Simulation summary

At the HSE06 hybrid DFT level, a neutral V vacancy (site 1 of 2) in Ta2WV3C6 in C2/m (24-atom cell) shows a DOS within ~0.4 eV of EF of 0.341 states/eV per atom.

According to r2SCAN+rVV10, a neutral B interstitial in BaNi4Au8 in I4/mmm (26-atom cell, from the pure elements) has a defect formation enthalpy ΔHf of 0.87 eV.

At the r2SCAN meta-GGA level, tellurium substituting for sulfur (next to 3 Co and 1 S) in CuCo₃S₈ in R3̄ (sublattice concentration 1/16) shows a substitution energy E_sub of 0.88 eV.

At the HISS level, a neutral zinc vacancy defect in ZnZr₄O₂ in P2₁/m (supercell of 28 atoms) shows a DOS within ~0.4 eV of EF of 0.382 states/eV per atom.

According to r2SCAN meta-GGA, ordered K₁.₅Rb₀.₅NaIrBr₆ in Cm (remark: doubtful) has an average electron effective mass of 0.93 mₑ.

At the r2SCAN meta-GGA level, germanium substituting for indium (site 2 of 7) in In₇P₆As in R3m (sublattice concentration 1/21) (remark: doubtful) shows a substitution energy E_sub of 1.49 eV.

According to SOGGA, Co₂IrNiTi₈ in I4/mmm (remark: doubtful: it includes the strain energy of another functional's geometry) has an E_mix (ref. Ti₄IrCo and Ti₄NiCo, both P4/mmm) of -5.856 meV/atom.

At the HSE06 hybrid DFT level, PdRh₅Mn₆ in Cmmm shows a DOS within ~0.4 eV of EF of 0.489 states/eV per atom, an electron spin polarization in an energy window around EF of 28.88 % and a maximum atom-resolved spin moment of 4.200 μ_B.

At the DFT (PBEsol) level, the AlZr₂Si₂ (010) surface in C2/c (10.4 Å thick layer) shows a DOS within ~0.2 eV of EF of 0.466 states/eV per atom.

According to r2SCAN meta-GGA, the ordered Sn₀.₅Ge₁.₅C (112̄0) surface in P3m1 (5.4 Å thick layer) has a surface energy γ of 0.82 J/m2.

Experiment gives Co2B (tetragonal I4/mcm) an ordered moment of 0.76 μB (for Co, magnetization). At the optB88-vdW level, Co₂B in I4/mmm shows a DOS within ~0.4 eV of EF of 1.244 states/eV per atom, an electron spin polarization in an energy window around EF of -35.72 % and a maximum atom-resolved spin moment of 0.614 μ_B.

According to TM, the VTi₄N₄ (001) surface in I4/m (4.2 Å thick layer) has a workfunction of 2.96 eV.

According to r2SCAN meta-GGA, a neutral zinc vacancy defect (site 5 of 5) in GaZn₇La₂ in P4̄m2 (relative to the pure elements, supercell of 30 atoms) has a defect formation enthalpy ΔHf of 1.39 eV.

At the MACE-MPA-0 (machine-learned potential) level, a neutral tellurium-on-sulfur antisite defect in Pb₆S₂Se₃Te in P3̄m1 (relative to the pure elements, supercell of 48 atoms) shows a defect formation enthalpy ΔHf of 0.43 eV.

According to PET-MAD-S 1.6 (machine-learned potential), ordered Tl₂Cd₀.₅Hg₀.₅Se₂ in P2/m has an E_form of -0.40 eV/atom.

According to HSE12s, a 2D sheet of ordered WSe₁.₅Te₀.₅ in Pm (1 monolayer) (remark: doubtful: this k-mesh is coarse for a metal) has an electron affinity of 5.19 eV.